r2SCAN0 run on C14 ScMn2 (P63/mmc, #194) finished: Mn spin moment = 4.44 Bohr magnetons
optB86b-vdW run on C15 NbCr2 finished: Nb spin moment = 0.00 Bohr magnetons, Cr spin moment = 0.00 Bohr magnetons
DFT-PBEsol run on Mg4Nb2O9 (P-3c1) finished: computed electronic band gap = 3.69 eV
DFT-PBEsol run on berthierite (FeSb2S4) (Pnma, #62) finished: average volume per atom = 18.9 Å^3/atom [experiment: volume 21.77 Å³/atom (diffraction)]